{"compound": "ordered W0.75Mo0.25O3", "space_group": "#75", "system": "-1% isotropic strain within the (100) plane", "method": "PET-OMat-S (machine-learned potential)", "remark": "without LO-TO splitting", "ω_max(Γ) [cm^-1]": 1012}
{"compound": "Nd2ZnTiO6", "space_group": "#123", "system": "at a pressure of 15 GPa", "method": "DFT-PBEsol", "ΔV/V [%]": -6.638}
{"compound": "TaNbO5", "space_group": "#10", "system": "+1.5% isotropic strain within the (001) plane", "method": "HSE06@PBE", "calculated minimum direct band gap [eV]": 4.463}
{"compound": "3R-MoTe2", "method": "optB88-vdW", "remark": "without LO-TO splitting", "ω_max(Γ) [cm^-1]": 275, "measured": "MoTe2 (P63/mmc): highest zone-centre phonon = 290 cm⁻¹ (micro-Raman)"}
{"compound": "PtPdNi2Si4", "space_group": "#6", "system": "-2% isotropic strain within the (010) plane", "method": "DFT-PBEsol", "volume [Å³ per atom]": 13}
{"compound": "TaVH", "space_group": "#8", "system": "-2% isotropic strain within the (001) plane", "method": "DFT-PBEsol", "calculated Eg [eV]": 0.0}
{"compound": "Li2MnCr3O8", "space_group": "#186", "method": "MACE-MPA-0 (machine-learned potential)", "volume [Å³ per atom]": 10}
{"compound": "ordered WS1.75Te0.25", "space_group": "#8", "system": "+1.6% uniaxial deformation along [100]", "method": "PET-MAD-S 1.6+D3(BJ) (machine-learned potential)", "energy difference ΔE with respect to the unstrained lattice [meV/atom]": 3.210, "axial stress under uniaxial loading (tensile positive) [GPa]": 3.368}
{"compound": "LaPtSi", "space_group": "I41md", "method": "DFT (LDA)", "ΔEf [eV per atom]": -1.1}
{"compound": "NaMnTiO4", "space_group": "#62", "method": "DFT-r2SCAN", "largest atomic spin magnetic moment [μB]": 3.690}
{"compound": "GeSi2O6", "space_group": "#5", "system": "+1.5% uniaxial deformation along [010]", "method": "rigid-ion Morse (force field)", "energy difference ΔE with respect to the unstrained lattice [meV/atom]": 0.594, "axial stress under uniaxial loading (tensile positive) [GPa]": 0.923}
{"compound": "YGa2BN4", "space_group": "Pm", "method": "mBJ", "electron effective mass m* [m_0]": 0.31}
{"compound": "InGaAl4N6", "space_group": "#156", "method": "MACE-MPA-0+D3(BJ) (machine-learned potential)", "bulk modulus K [GPa]": 171}
{"compound": "ordered Ge0.2Si0.8", "space_group": "#160", "system": "under uniaxial strain of +3% in the [0001] direction, other dimensions fixed", "method": "DFT-PBEsol", "harmonic average of the effective mass of holes over crystal directions [m_0]": 0.184, "energy difference ΔE with respect to the unstrained lattice [meV/atom]": 10.26, "axial stress under uniaxial loading (tensile positive) [GPa]": 5.259}
{"compound": "SnSi6C7", "space_group": "#160", "method": "PET-MAD-S 1.6 (machine-learned potential)", "remark": "without LO-TO splitting", "ω_max(Γ) [cm^-1]": 929}
{"compound": "ordered Mg0.5Zn0.5Sc2O4", "space_group": "#216", "system": "-2.4% uniaxial deformation along [001]", "method": "GLLB-SC", "electron effective mass m* [m_0]": 0.58}
{"compound": "NiAu", "space_group": "P4/mmm", "system": "spins alternating (100) planes", "method": "DFT-PBE", "lattice constant a [Å]": 3.060, "c-axis lattice parameter [Å]": 3.062, "density [g/cm3]": 14.81, "mean nearest-neighbour distance [Å]": 2.651}
{"compound": "TlBiSe2", "space_group": "#166", "system": "at a pressure of 3 GPa", "method": "LAK", "harmonic average of the effective mass of holes over crystal directions [m_0]": 0.202}
{"compound": "SrZrO3", "space_group": "#63", "method": "MACE-MPA-0 (machine-learned potential)", "volume [Å³ per atom]": 14, "measured": "SrZrO3 (Pnma): volume = 13.79 Å³/atom (diffraction)"}
{"compound": "Ta2Co12P7", "space_group": "#174", "method": "DFT-PBEsol", "ΔEf [eV per atom]": -0.7}
{"compound": "Zn2HfSnO6", "space_group": "#146", "system": "-1% uniaxial deformation along [0001]", "method": "DFT-PBE", "volume [Å³ per atom]": 12}
{"compound": "Sn3SSe5", "space_group": "P3m1", "method": "PET-OMat-S+D3(BJ) (machine-learned potential)", "lowest optical phonon frequency at Γ (imaginary shown as negative) [cm^-1]": 20.36}
{"compound": "ordered Cd0.5Zn0.5", "space_group": "#227", "method": "PET-OMat-S (machine-learned potential)", "volume [Å³ per atom]": 20}
{"compound": "AlB2N2P", "space_group": "Cm", "system": "-0.5% biaxial strain in the (001) plane", "method": "r²SCAN+D3(BJ)", "largest P–ligand distance in the first coordination shell [Å]": 2.029, "lattice strain Δd/d0 of the (001) planes [%]": 0.200}